First-principles data

r²SCAN+rVV10 run on Mn4NiO8 (space group R-3m, no. 166) finished: crystallographic density Dx = 4.74 g/cc, decomposition energy (negative if stable) = 87 meV atom⁻¹, cohesion energy = 5.10 eV atom⁻¹
HSE06 hybrid DFT run on K3Se2 (space group P-6, no. 174) finished: atomic volume = 34.2 Å³/atom
r2SCAN meta-GGA run on AlNa2BO4 (space group I-4, no. 82) finished: crystallographic density Dx = 2.99 g/cc, decomposition energy (negative if stable) = 49 meV atom⁻¹, cohesion energy = 5.49 eV atom⁻¹
an optimally tuned hybrid (PBE-based, with a spin-orbit correction) run on BiSeI (space group Pnma, no. 62) finished: excess of the minimum direct energy gap over Eg as predicted by the optimally tuned hybrid = 0.06 eV
DFT (PBE) run on Ca3GeO (space group Pnma, no. 62) finished: atomic volume = 21.3 Å³/atom; vs experiment: volume = 21.12 Å³/atom (diffraction)
r²SCAN+rVV10 run on InAuTe2 (space group I-42m, no. 121) finished: net magnetization = 0.00 μB per atom
r2SCAN meta-GGA run on Ni2MgC (space group P4/mmm, no. 123) finished: enthalpy of formation = 0.12 eV atom⁻¹
r²SCAN+rVV10 run on CrTlO2 (space group R-3m, no. 166) finished: atomic volume = 12.9 Å³/atom